Compound, Space group, System, Theory, Remark, Result, experimental value
scheelite-type O4VY, -, "neutral vacant vanadium site, 24-atom cell", r2SCANh, -, calculated widest gap near the Fermi level 1.938 eV; calculated gap between filled and empty levels 0.000 eV; net spin moment of the cell 5 μB; largest spin moment on one atom 1.157 μB, undoped O4VY (I41/amd): band gap 3.5 eV
rock-salt PbSe, -, -, HSE06, -, calculated widest gap near the Fermi level 0.790 eV; calculated gap between filled and empty levels 0.790 eV, "band gap 0.26 eV (NaCl type, at L)"
Cd5HgSSe5, R3, "P dopant on a Se site (site 2 of 3), 1 in 20", AM05, -, calculated widest gap near the Fermi level 0.387 eV; calculated gap between filled and empty levels 0.000 eV, -
MoS10W4, R3m, "I dopant on a S site (site 5 of 10), 1 in 30", r2SCAN+D3(BJ)-ATM, -, calculated widest gap near the Fermi level 0.451 eV; calculated gap between filled and empty levels 0.000 eV, -
Pb5S5SeSn, P3m1, "Ag dopant on a Sn site, 1 in 4", HSE06, -, calculated widest gap near the Fermi level 0.448 eV; calculated gap between filled and empty levels 0.000 eV, -
CdMgTe4Zn2, Pm, "neutral Zn antisite on the Cd site, 32-atom cell", DD-r2SCANH, -, calculated widest gap near the Fermi level 2.432 eV; calculated gap between filled and empty levels 2.432 eV, -
Hf3PtS8, -, "neutral Pt antisite on the Hf site (site 1 of 2) in a sheet, 36-atom cell", optPBE-vdW, -, calculated widest gap near the Fermi level 1.349 eV; calculated gap between filled and empty levels 1.349 eV, -
2H-CuGaO2, P63/mmc, "Sn dopant on a Ga site, 1 in 8", PBEsol+D3(BJ), -, calculated widest gap near the Fermi level 0.371 eV; calculated gap between filled and empty levels 0.000 eV, "undoped CuGaO2 (phase not stated): optical gap 3.6 eV (direct absorption edge, at F and L points)"
zinc-blende GaN, -, "Cr dopant on a Ga site, 12.5% Cr", DD-RSH-CAM, "doubtful: the cells may be in different spin or electronic states, so their differences needn't come from the stated change", calculated widest gap near the Fermi level 2.545 eV; calculated gap between filled and empty levels 0.000 eV, "undoped GaN (zincblende, F-43m): band gap 3.3 eV (0 K, direct)"
α-cristobalite GeO2, -, "Cu dopant on a Ge site, 1 in 8", HSE06, -, calculated widest gap near the Fermi level 2.722 eV; calculated gap between filled and empty levels 2.141 eV; net spin moment of the cell 3 μB; largest spin moment on one atom 1.130 μB, "undoped GeO2 (rutile, P42/mnm): band gap 4.68 eV (10 K, optical absorption)"
AgSeTeY, Cmm2, "neutral Te antisite on the Se site, 32-atom cell", HSE06, -, calculated widest gap near the Fermi level 1.342 eV; calculated gap between filled and empty levels 1.342 eV, -
LaLu3O9Y2, Cm, -, DD-r2SCANH, -, calculated widest gap near the Fermi level 6.320 eV; calculated gap between filled and empty levels 6.320 eV, -
zinc-blende GaP, -, -, M05-2X, -, calculated widest gap near the Fermi level 4.572 eV; calculated gap between filled and empty levels 4.572 eV, "band gap 2.3 eV (zinc-blende, indirect)"
AgBr3Pb, Pm, -, HSE06, -, calculated widest gap near the Fermi level 3.400 eV; calculated gap between filled and empty levels 3.400 eV, -
Ge3Hf2N8Si, Cm, "In dopant on a Ge site (3-fold site), 1 in 6", CAM-B3LYP, "doubtful: the moment doesn't fit the electron count, so bands are partly filled on this k-mesh", calculated widest gap near the Fermi level 2.860 eV; calculated gap between filled and empty levels 0.000 eV; net spin moment of the cell 0.778 μB; largest spin moment on one atom 0.115 μB, -
As2Cl9Cs3, P-3m1, -, HSE06, -, calculated widest gap near the Fermi level 3.319 eV; calculated gap between filled and empty levels 3.319 eV, -
S4Se2Sn3, -, "neutral vacant Sn site in a sheet, 36-atom cell", r²SCAN, -, calculated widest gap near the Fermi level 1.112 eV; calculated gap between filled and empty levels 1.112 eV, -
Al5NP4, I-4, "neutral vacant Al site (next to 1 N), 30-atom cell", LAK, -, calculated widest gap near the Fermi level 0.720 eV; calculated gap between filled and empty levels 0.720 eV, -
spinel Ga2O4Zn, -, "Rh dopant on a Zn site, 25% Rh", HSE06, -, calculated widest gap near the Fermi level 2.705 eV; calculated gap between filled and empty levels 2.705 eV; net spin moment of the cell 3 μB; largest spin moment on one atom 2.076 μB, -
CuSe2Y, P21/c, "La dopant on an Y site, 1 in 8", HSE06, -, calculated widest gap near the Fermi level 1.788 eV; calculated gap between filled and empty levels 1.788 eV, -
InN6Sc4Y, Pm, -, HSE06, -, calculated widest gap near the Fermi level 1.569 eV; calculated gap between filled and empty levels 1.569 eV, -
N2RbV, Fd-3m, "P dopant on a N site, 1 in 16", HSE06, -, calculated widest gap near the Fermi level 0.880 eV; calculated gap between filled and empty levels 0.880 eV, -
HgSSe2Zn2, Imm2, -, LDA, -, calculated widest gap near the Fermi level 0.233 eV; calculated gap between filled and empty levels 0.233 eV, -
O16PdSi7, P1, far pair, r2SCAN+D3(BJ)-ATM, -, calculated widest gap near the Fermi level 2.441 eV; calculated gap between filled and empty levels 0.664 eV, -
Cd8SSe2Te5, Pmm2, -, PBEsol+D3, -, calculated widest gap near the Fermi level 0.249 eV; calculated gap between filled and empty levels 0.249 eV, -
CrF6K2Li, Fm-3m, -, PBEsol, -, calculated widest gap near the Fermi level 2.205 eV; calculated gap between filled and empty levels 2.205 eV, -
Na2YScSe4, P2/m, -, DD-RSH-CAM, -, calculated widest gap near the Fermi level 2.925 eV; calculated gap between filled and empty levels 2.925 eV, -
zinc-blende BeS, F-43m, "Si dopant on a S site, 1 in 27", HSE06, -, calculated widest gap near the Fermi level 1.463 eV; calculated gap between filled and empty levels 0.000 eV; net spin moment of the cell 2 μB; largest spin moment on one atom 0.432 μB, undoped BeS (F-43m): band gap 5.5 eV
O2Si, C2/m, "C dopant on an O site (site 8 of 8), 1 in 24", HSE12s, -, calculated widest gap near the Fermi level 4.476 eV; calculated gap between filled and empty levels 4.476 eV; net spin moment of the cell 2 μB; largest spin moment on one atom 1.024 μB, undoped O2Si (amorphous): band gap 8.9 eV (approximate)
stannite Cu2GeHgS4, I-42m, "Se dopant on a Hg site, 1 in 4", r²SCAN, -, calculated widest gap near the Fermi level 0.411 eV; calculated gap between filled and empty levels 0.411 eV, "undoped Cu2GeHgS4 (high-temperature orthorhombic, Pmn21): band gap 1.6 eV"
Hg3MgTe4, Pmn21, -, TASK, -, calculated widest gap near the Fermi level 0.840 eV; calculated gap between filled and empty levels 0.840 eV, -
Cd2MgS2Se, Imm2, -, r²SCAN, -, calculated widest gap near the Fermi level 1.919 eV; calculated gap between filled and empty levels 1.919 eV, -